- α-Cl3CsPb: PBEsol atomic volume 35.3 Å³ per atom [measured: volume = 35.22 Å³/atom (diffraction)]
- GeN4Si2 in P21/m, monoclinic: LDA atomic volume 10.9 Å³ per atom
- ordered Ga0.2Al0.8P in Cm, monoclinic: GFN1-xTB (tight binding) atomic volume 21.7 Å³ per atom
- FeMn2O6 in Cmce, orthorhombic: PBE+D3(BJ) (remark: not the ground state) atomic volume 10.9 Å³ per atom
- PtAu in P-6m2: PBEsol atomic volume 16.0 Å³ per atom
- alpha-NaS in P-62m, hexagonal: PBE atomic volume 22.9 Å³ per atom [measured: NaS (R-3m): volume = 26.23 Å³/atom (diffraction)]
- M'-type LuO4Ta: BLYP (remark: doubtful: it relaxed to a cell whose proportions differ from the given one's by over 8%) atomic volume 13.1 Å³ per atom [measured: volume = 11.92 Å³/atom (diffraction)]
- CSi7 in P-43m, cubic: PBEsol atomic volume 17.2 Å³ per atom
- ZnAl3C3 in R3m: PET-OMat-S (machine-learned potential) atomic volume 11.9 Å³ per atom
- HfO2 in Pbca, orthorhombic: PBEsol atomic volume 11.5 Å³ per atom [measured: volume = 11.04 Å³/atom (diffraction)]
- BaO6PbZr2 in P4/mmm, tetragonal: MACE-MPA-0+D3(BJ) (machine-learned potential) atomic volume 14.9 Å³ per atom
- W2MoS3Se3 in Cm: MACE-MPA-0+D3(BJ) (machine-learned potential) atomic volume 19.0 Å³ per atom
- GeLi4O10Si3 in P1, triclinic: SevenNet-0+D3(BJ) (machine-learned potential) atomic volume 11.7 Å³ per atom
- Bi2Sb2SeTe5 in Cm: LDA atomic volume 31.4 Å³ per atom
- AgCoIn4Ni5Pd in Pmm2, orthorhombic: r2SCAN (remark: doubtful) atomic volume 16.6 Å³ per atom
- GaAl3P2Sb2 in R3m: PET-OMAD-S (machine-learned potential) atomic volume 24.4 Å³ per atom
- CoRuSi4 in C2/m, monoclinic: PBEsol atomic volume 13.4 Å³ per atom
- NbP in I41md, tetragonal: PBEsol atomic volume 15.5 Å³ per atom
- Cd2HgS2Se2Zn in Aem2, orthorhombic: r2SCAN atomic volume 25.7 Å³ per atom
- SnSiO4 in Cmmm: PET-OMAD-S (machine-learned potential) atomic volume 9.9 Å³ per atom
- NbS4Ti in Pmn21, orthorhombic: PBE atomic volume 19.6 Å³ per atom
- AgCuIn2Se4 in I-4, tetragonal: LDA atomic volume 25.1 Å³ per atom
- In6TeSSe4 in Cm: SevenNet-l3i5+D3(BJ) (machine-learned potential) atomic volume 30.3 Å³ per atom
- AlIn2PSb2 in P3m1, trigonal: PBEsol atomic volume 29.6 Å³ per atom